Computed values

At the MACE-MPA-0 (machine-learned potential) level, Pt2CdCoO4 (No. 10) (remark: without LO-TO splitting) shows a highest Γ-point phonon frequency of 542 cm-1. At the PBE+D3(BJ) level, β-GaSe (P63/mmc) (remark: without LO-TO splitting) shows a highest Γ-point phonon frequency of 303 cm-1. In the lab, GaSe (P63/mmc) shows a highest zone-centre phonon of 306.4 cm⁻¹ (hexagonal layered (beta), single crystal, Raman scattering). According to DFT-PBE, a 2D sheet of ZrSSe (remark: without LO-TO splitting) has a highest Γ-point phonon frequency of 311 cm-1. According to MACE-MPA-0 (machine-learned potential), ZrWO5 (I4mm) (remark: without LO-TO splitting) has a highest Γ-point phonon frequency of 907 cm-1. At the DFT-PBEsol level, MgLi2 (No. 227) (remark: without LO-TO splitting) shows a highest Γ-point phonon frequency of 495 cm-1. At the optB86b-vdW level, B1 tantalum carbide (remark: without LO-TO splitting) shows a highest Γ-point phonon frequency of 550 cm-1. According to PET-OMat-S+D3(BJ) (machine-learned potential), Sb2Se2Te (R3m) (+1% biaxial strain in the (0001) plane) (remark: without LO-TO splitting) has a highest Γ-point phonon frequency of 185 cm-1. According to DFT-r2SCAN, SnSi4C5 (No. 156) (-3.6% biaxial strain in the (0001) plane) (remark: without LO-TO splitting) has a highest Γ-point phonon frequency of 977 cm-1. At the revPBE level, KHgSb (No. 194) (remark: without LO-TO splitting) shows a highest Γ-point phonon frequency of 112 cm-1. At the PET-MAD-S 1.6 (machine-learned potential) level, a 2D sheet of SnBi2Te4 (remark: without LO-TO splitting) shows a highest Γ-point phonon frequency of 143 cm-1. According to DFT-PBE, sulvanite-type copper tantalum sulfide (remark: without LO-TO splitting) has a highest Γ-point phonon frequency of 405 cm-1. As measured, Cu3TaS4 (P-43m) has a highest zone-centre phonon of 413 cm⁻¹ (nanostructure, Raman). At the EAM (force field) level, Co5Ag2Cu (No. 156) (remark: without LO-TO splitting) shows a highest Γ-point phonon frequency of 305 cm-1. At the PET-OMAD-S (machine-learned potential) level, Sn2PbSi (No. 156) (remark: without LO-TO splitting) shows a highest Γ-point phonon frequency of 400 cm-1. According to PET-OMAD-S (machine-learned potential), Ga5Te3S2 (No. 139) (remark: without LO-TO splitting) has a highest Γ-point phonon frequency of 245 cm-1. According to DFT-PBEsol, CdScGaC2 (P-4m2) (remark: without LO-TO splitting) has a highest Γ-point phonon frequency of 465 cm-1. At the PET-OMat-S (machine-learned potential) level, CuCd4As3 (No. 187) (remark: without LO-TO splitting) shows a highest Γ-point phonon frequency of 189 cm-1.